Compound, Space group, System, Method, Remark, Result, lab value
ZrSSe, C2/m, on the lattice of SnSSe, PBE+D3(BJ), without LO-TO splitting, top zone-centre optical mode 301 cm⁻¹, -
TaNbMo2Al12, Pmmm, -, MACE-MPA-0 (machine-learned potential), -, B0 159 GPa, -
InGaNSb, R3m, -, PBE+D3(BJ), -, D(E) averaged from about 0.2 eV below to about 0.2 eV above EF 0.238 states/eV per atom, -
Ag3Bi, Pm-3m, -, DFT-LDA, without LO-TO splitting, top zone-centre optical mode 133 cm⁻¹, -
CaAu2Si2, I4/mmm, -, GGA-PBEsol, without LO-TO splitting, top zone-centre optical mode 449 cm⁻¹, -
Si, C2/m, +1.6% biaxial strain in the (001) plane, modified Tersoff (force field), -, energy relative to the unstrained structure 5.483 meV per atom; mean in-plane normal stress in the tension-positive convention 2.612 GPa, -
GaAl6P7, Cm, -, GFN1-xTB (tight binding), -, cell volume per atom 21.6 Å³ per atom, -
rock-salt RbCl, Fm-3m, -, GGA-PBE, -, cell volume per atom 37.2 Å³ per atom, volume = 35.63 Å³/atom (diffraction)
Pt2NiCuAl5, P3m1, at 3 GPa, GGA-PBEsol, -, dilatation ΔV/V -2.178 %, -
hexagonal InGaO3, P63/mmc, -4.5% biaxial strain in the (11-20) plane, GLLB-SC, -, hole effective mass mh* harmonically averaged over directions 1.780 mₑ, -
In3Ga3As5Sb, Pm, +2.25% shear strain between [001] and [010], GGA-PBE, -, avg. NN distance rNN 2.567 Å; min. Ga–1NN distance 2.502 Å; distance from gallium to the furthest atom in its first coordination sphere 2.645 Å, -
ordered HgS0.8Se0.2, R3m, -, GGA-PBEsol, -, E_form -0.17 eV atom⁻¹, -
TaNbC, P3m1, +3% biaxial strain in the (11-20) plane, GGA-PBEsol, -, total density of states (TDOS) at EF 0.231 states/eV per atom; energy relative to the unstrained structure 36.31 meV per atom; mean in-plane normal stress in the tension-positive convention 13.85 GPa, -
ordered In1.5Al0.5NAs, Cmm2, -, SCAN, -, D(E) averaged from about 0.2 eV below to about 0.2 eV above EF 0.125 states/eV per atom, -
rutile GeO2, -, "+2% uniaxial strain along [001], other dimensions held", GGA-PBEsol, -, lowest zone-centre optic mode frequency (negative when imaginary) 158.7 cm⁻¹, -
ordered InAl0.5Ga0.5S3, P1, -, r2SCAN meta-GGA, -, distance from gallium to the furthest atom in its first coordination sphere 2.346 Å, -
LaCrSi2O7, Cmme, -, PBE+U, -, net spin moment 0.27 μB per atom, -
FeCoNi2, Pmm2, +0.5% uniaxial strain along [001], optB86b-vdW, -, D(E) averaged from about 0.2 eV below to about 0.2 eV above EF 1.040 states/eV per atom; average band velocity magnitude at EF 2.604 10⁵ m/s; spin polarization near the Fermi level -67.68 %; maximum spin magnetic moment on a single atom 2.576 μ_B; energy relative to the unstrained structure 0.199 meV per atom; tension-positive uniaxial stress 1.118 GPa, -
TaTiO4, Cmmm, "+1.5% biaxial strain in the (100) plane, other dimensions held", WC, -, net spin moment 0.12 μB per atom, -
27R-SiC, R3m, +3% biaxial strain in the (0001) plane, Tersoff (force field), -, cell volume per atom 10.3 Å³ per atom, "unstrained SiC (27-layer polytype, R3m): volume = 10.34 Å³/atom (diffraction)"
Y2Bi2AsCl, P3m1, -, PBE+D3(BJ), -, E_form -0.73 eV atom⁻¹, -
Cd2Sb2Te5, P-3m1, +2.25% uniaxial strain along [11-20], PET-OMat-S+D3(BJ) (machine-learned potential), -, energy relative to the unstrained structure 2.135 meV per atom; tension-positive uniaxial stress 1.014 GPa, -
CuScCl2Br2, Cm, -, PBE+D3(BJ), doubtful, electron effective mass 1.29 mₑ, -
Ta6CN2, C2/m, -2.4% biaxial strain in the (001) plane, r2SCAN meta-GGA, -, unit-cell edge length a 10.88 Å; cell parameter along the b axis 3.026 Å; c-axis length 7.428 Å; density 15.69 g/cm^3; avg. NN distance rNN 2.165 Å; min. Ta–1NN distance 2.163 Å, -
1T-Sc2CCl2, P-3m1, -, rVV10, -, E_form -1.73 eV atom⁻¹, -
Cs3ZnCl5, I4/mcm, +0.5% uniaxial strain along [100], GGA-PBEsol, -, energy relative to the unstrained structure 0.014 meV per atom; tension-positive uniaxial stress 0.066 GPa, -
wurtzite AlP, P63mc, +2% uniaxial strain along [1-100], GGA-PBEsol, without LO-TO splitting, top zone-centre optical mode 427 cm⁻¹, -
ordered ZnS0.5Te0.5, P-4m2, -0.75% biaxial strain in the (110) plane, rev-vdW-DF2, -, calculated lowest direct band-gap energy E_dir 0.735 eV, -
β-GaTe, -, -, r2SCAN+D3(BJ), -, calculated lowest direct band-gap energy E_dir 1.126 eV, "GaTe (P63/mmc): smallest direct gap = 1.45 eV (film, optical transmission)"
Pb2SnTiO6, Pmm2, +6.75% shear strain between [100] and [001], GGA-PBEsol, -, electron effective mass 0.73 mₑ, -
Li3Ge, Fm-3m, -, PET-OMAD-S (machine-learned potential), without LO-TO splitting, top zone-centre optical mode 389 cm⁻¹, -
WGeSi, Cm, +0.8% uniaxial strain along [001], GGA-PBEsol, -, distance from tungsten to the furthest atom in its first coordination sphere 2.732 Å; avg. transverse strain εT -0.147 %, -